{"compound": "In3GaP2As2", "space_group": "Cm", "method": "r2SCAN meta-GGA", "calculated VBM–CBM gap [eV]": 0.60}
{"compound": "MgHg2S3", "space_group": "Immm", "system": "on the lattice of MgCd2S3", "method": "GGA-PBEsol", "calculated VBM–CBM gap [eV]": 0.00}
{"compound": "LaIn₃", "space_group": "No. 139", "method": "HSE06 hybrid DFT", "calculated VBM–CBM gap [eV]": 0.00, "lab value": "LaIn3 (AuCu3 type, Pm-3m): band gap = 0 eV (a metal, no gap)"}
{"compound": "R-niobium(V) oxide", "system": "under uniaxial strain of -2% in the [010] direction", "method": "DD-r2SCANH", "calculated VBM–CBM gap [eV]": 4.56, "lab value": "unstrained Nb2O5 (orthorhombic T-phase, Pbam): band gap = 3.42 eV (powder, UV-vis spectroscopy)"}
{"compound": "φ-AgIn₂", "system": "(110)-plane biaxial strain: -4.5%", "method": "HISS", "calculated VBM–CBM gap [eV]": 0.00, "lab value": "unstrained AgIn2 (C16, I4/mcm): band gap = 0 eV (a metal, no gap)"}
{"compound": "Ca₄OS₃", "space_group": "No. 31", "system": "shear strain of +2.4% between the [100] and [010] directions", "method": "r2SCAN meta-GGA", "calculated VBM–CBM gap [eV]": 3.36}
{"compound": "WPt₂Cu", "space_group": "No. 123", "system": "(100)-plane biaxial strain: -1.5%", "method": "HSE06 hybrid DFT", "calculated VBM–CBM gap [eV]": 0.00}
{"compound": "LaMo₂Ge₂C", "space_group": "No. 123", "method": "HSE12s", "calculated VBM–CBM gap [eV]": 0.00}